compound, space group, case, method, average volume per atom [A^3/atom], measured
BaBeSiO₄, #8, -, r2SCAN, 13.7, -
potassium hexafluorochromate(IV), #164, -, r2SCAN+rVV10, 13.6, -
Na7Co4O12, C2, -, r2SCAN, 10.1, -
scheelite-type RbOsO₄, -, -, r2SCAN, 18.9, -
ZrTiAl, #194, -, r2SCAN, 18.5, -
AgCrF₅, #15, -, r2SCAN, 13.2, -
Ag2RuO2(AsO4), C2/m, -, r2SCAN, 13.4, -
Cs15Mn2O3, P-6, -, r2SCAN, 100.2, -
AlO(OH), Pmn21, -, HSE06, 7.0, volume = 7.05 Å³/atom (diffraction)
Mn₃FeSiAs, #25, -, r2SCAN, 14.2, -
Na₂AuAs, #63, -, PBE, 23.2, -
Rb₃MnFeSe₄, #35, -, r2SCAN, 33.4, -
Rb₂Pt₃Se₄, #69, -, r2SCAN+rVV10, 26.7, -
La₂NbReN₆, #146, -, r2SCAN, 13.2, -
Ca₂CoRuO₆, #14, -, r2SCAN, 10.7, -
ordered ThSe₀.₅S₁.₅, #11, -, rev-vdW-DF2, 22.9, -
ordered GeSe₀.₅S₀.₅, #11, -, HSE06+D3, 22.3, -
RbInCrF₄, #8, -, r2SCANh, 20.0, -
Cs₃ZnICl₄, #140, -, r2SCAN+rVV10, 36.7, -
rhombohedral bismuth ferrite, #161, -, r2SCAN, 12.5, volume = 12.48 Å³/atom (diffraction)
FeOsCl₈, #13, -, r2SCAN+U+rVV10, 24.0, -
AlHfTaO₆, #43, -, PBE, 12.6, -
Ta4MoSb2, I4/mmm, -, r2SCAN, 18.5, -
HfCu, #129, spin-unpolarized, PBE, 17.1, -
In(OH)₂F·H₂O, #2, -, r2SCAN+rVV10, 9.5, -
BiSbF₆, #1, -, PBE0, 17.0, -
TaMn₂B, #225, -, r2SCAN, 11.3, -
manganese tellurite, #161, -, r2SCAN+rVV10, 13.8, -
Co2IBr5, P41212, -, r2SCAN+rVV10, 31.9, -
LaAcFe₂O₆, #148, -, r2SCAN+rVV10, 12.2, -
LaMgAl2, Cmmm, -, r2SCAN, 24.7, -
CsAgTe, #62, -, r2SCAN, 41.7, -